Simulation summary

Calculations on orthorhombic AlB$_{3}$N$_{4}$ in Imm2, no. 44 with r2SCAN+D3(BJ) yield a theoretical lowest direct band-gap energy E$_{dir}$ of 3.358 eV.

In experiments on unstrained SiC (hexagonal, P63mc), the density is 3.21 g/cm³ (293 K). With HSE06, we obtain for trigonal SiC in P3m1, no. 156 (+2% uniaxial deformation along [1-100]) a lattice parameter along the a axis of 3.115 Å, a unit cell dimension c of 12.54 Å, a calculated density of 3.197 g/cm³, an avg. NN distance r$_{NN}$ of 1.887 Å, a minimum distance from C to its nearest neighbors of 1.886 Å and a longest C bond length in the first coordination shell of 1.904 Å.

Calculations on Ba3As2Sb in P-62m with PET-OMat-S+D3(BJ) (machine-learned potential) yield a cell volume per atom of 38 Å^3/atom.

Calculations on monoclinic NiNa$_{2}$CuO$_{4}$ in P2/m, no. 10 with HSE06 yield a magnetic moment per atom of 0.4 μB/atom.

With BEEF-vdW, we obtain for tetragonal SiTe$_{2}$ in I4/mcm, no. 140 (at p = 1.5 GPa) a N(E) within ~0.2 eV of E$_{F}$ of 0.368 states/eV per atom.

Calculations on rhombohedral Sc$_{3}$InSe$_{3}$S$_{3}$ in R3, no. 146 with HSE06 yield a cell volume per atom of 23 Å^3/atom.

As measured, ZnMoO4 (P-1) has a volume of 14.27 Å³/atom (diffraction). With r2SCAN, we obtain for ZnMoO4 in I41/a a cell volume per atom of 11 Å^3/atom.

With r2SCAN+rVV10, we obtain for monoclinic Hf$_{2}$TiTe$_{6}$ in C2/m, no. 12 a N(E) within ~0.2 eV of E$_{F}$ of 0.263 states/eV per atom.